r²SCAN+D3(BJ) run on ordered ZnS0.4Se0.4Te0.2 [No. 160] finished: calculated lowest direct band-gap energy E_dir = 0.842 eV
HSE06 run on Zr2CoAs4 [P-4m2] finished: N(E) within ~0.2 eV of E_F = 0.353 states/eV per atom, G_VRH = 58.19 GPa, VRH-averaged elastic modulus E = 152.3 GPa, elastic stiffness c11 = 200.0 GPa, elastic stiffness c12 = 96.14 GPa, elastic stiffness c13 = 99.61 GPa
r2SCAN run on FeRh2In [No. 123] finished: lowest Γ-point phonon frequency excluding acoustic modes (imaginary reported as negative) = 133.3 cm^-1
r²SCAN+rVV10 run on YAlIn2F8 [No. 2] finished: ΔH_f = -3.38 eV/atom
r2SCAN run on ordered In0.8Ga0.2As0.2Sb0.8 [No. 44], -1.2% biaxial strain in the (001) plane (remark: without LO-TO splitting) finished: highest phonon wavenumber at q = 0 (without LO–TO splitting) = 213 cm^-1
HSE06 run on HfScAu8Zn2 [P-1], at 1.5 GPa finished: calculated VBM–CBM gap = 0.00 eV
MS-PBEl run on infinite-layer CaCuO2, +1.6% biaxial strain in the (110) plane finished: mean atomic volume = 12.4 Å^3/atom
DD-r²SCANH run on MgZnSSe [P63mc], at 4 GPa finished: calculated lowest direct band-gap energy E_dir = 3.954 eV
PBEsol run on SnZn3Se3Te [No. 156] finished: ΔH_f = -0.45 eV/atom
GW (G0W0@PBE) run on Li7TaO6 [No. 146], +2.4% uniaxial strain along [0001] finished: calculated lowest direct band-gap energy E_dir = 6.931 eV
RS-DDH run on RbNaTe [No. 129] finished: calculated lowest direct band-gap energy E_dir = 3.314 eV
r²SCAN-L run on Sr2CdO2Br2 [No. 12] finished: ΔH_f = -2.27 eV/atom
PBEsol run on K3MgCoBiO6 [No. 5] (remark: without LO-TO splitting) finished: highest phonon wavenumber at q = 0 (without LO–TO splitting) = 488 cm^-1
HSE06 run on BiMoN3 [Cmcm], on the lattice of YMoN3 finished: lowest Γ-point phonon frequency excluding acoustic modes (imaginary reported as negative) = 54.93 cm^-1
LDA run on D022 NbAl3 finished: N(E) within ~0.4 eV of E_F = 0.171 states/eV per atom
PBEsol run on ordered Hg0.4Zn0.6S [No. 160] finished: hole eff. mass (directional harmonic avg.) = 0.252 m_e, G_VRH = 24.15 GPa, VRH-averaged elastic modulus E = 64.84 GPa, elastic stiffness c11 = 96.78 GPa, elastic stiffness c12 = 51.68 GPa
AM05 run on ordered In0.5Ga0.5AlO3 [No. 148], +1% uniaxial strain along [0001], other dimensions held finished: calculated lowest direct band-gap energy E_dir = 3.455 eV
PBEsol run on CaTe [No. 59] finished: calculated VBM–CBM gap = 2.79 eV [measured: CaTe (Fm-3m): optical gap 4.1 eV]
HISS run on Pt3Tl [No. 221] finished: bulk modulus K = 215 GPa
LDA run on Rb2ZnCl4 [No. 139] finished: bulk modulus K = 30 GPa
BLYP run on Ir6Zn3ZrAl2 [No. 71], -1.5% biaxial strain in the (100) plane finished: N(E) within ~0.4 eV of E_F = 0.236 states/eV per atom
SG4 run on Zr2Cd [No. 139] (remark: without LO-TO splitting) finished: highest phonon wavenumber at q = 0 (without LO–TO splitting) = 181 cm^-1
LDA run on Cu2P [Fm-3m] finished: mean atomic volume = 12.9 Å^3/atom
r2SCAN run on Sr2TeCl2 [No. 164] finished: lattice parameter a = 4.809 Å, unit cell dimension c = 8.056 Å, calculated density = 3.846 g/cc, average nearest-neighbor distance ⟨d_NN⟩ = 3.059 Å